Computed values

compound  symmetry  system  theory  remark  result  experiment
LiRh2NiC  P4/mmm  -  DFT-LDA  -  cell volume per atom 11.5 A^3/atom  -
tetragonal CdGa3  P4/mmm, No. 123  -  r²SCAN  -  ρ 6.974 g/cc; lattice parameter along the a axis 4.255 Å; unit-cell edge length c 4.229 Å; average distance from the Cd site to its 12 nearest neighbors 3.003 Å  -
wurtzite boron arsenide  P63mc, No. 186  -  GGA-PBEsol  -  κl,avg (300 K) 928.8 W m-1 K-1; κph(300 K) perpendicular to the c axis 991.2 W m-1 K-1; κL,c(300 K) 804.0 W m-1 K-1; average κL at 300 K (isotopically pure) 1054 W m-1 K-1  BAs (cubic, F-43m): thermal conductivity 1300 W/(m K); BAs (zincblende, F-43m): thermal conductivity 1000 W/(m K) (single crystal, grown by chemical vapor transport), thermal conductivity 1300 W/(m K) (single crystal, 298 K)
tetragonal AgIn3As2Te2  P-4m2, No. 115  -  HSE  -  calculated smallest valence-to-conduction band gap at the same k-point 0.389 eV  -
Cu3AgIn2  P1  -  r²SCAN+rVV10  -  cell volume per atom 15.8 A^3/atom  -
trigonal Au2CrO2  P-3m1, No. 164  (0001) plane strained biaxially by +1%  MS-PBEl  doubtful: the k-mesh, or the interpolation on it, may be too coarse  magnetic moment 0.54 Bohr magnetons per atom  -
orthorhombic PdO2F  C2221, No. 20  -  HSE  without LO-TO splitting  highest optical phonon frequency at Γ 1167 cm-1  -
rhombohedral B2NP  R3m, No. 160  (10-10) plane strained biaxially by +3%  GGA-PBEsol  -  cell volume per atom 9.1 A^3/atom  -
orthorhombic Ta2PtPd  Cmmm, No. 65  (001) plane strained biaxially by +0.5%  PET-OMat-S (machine-learned potential)  -  E_strained − E_unstrained 1.300 meV/atom; average in-plane stress (tensile positive) 2.487 GPa  -
orthorhombic Sb2ZrO5  Cmc21, No. 36  -  GGA-PBEsol  -  compression modulus 43 GPa  -
tetragonal TiCo2Ga  I4/mmm, No. 139  -  r²SCAN  -  cell volume per atom 12.1 A^3/atom  TiCo2Ga (Fm-3m): volume 12.47 Å³/atom (diffraction)
Na2CdSnS4  I-4  -  HSE  -  calculated VBM–CBM gap 3.05 eV  -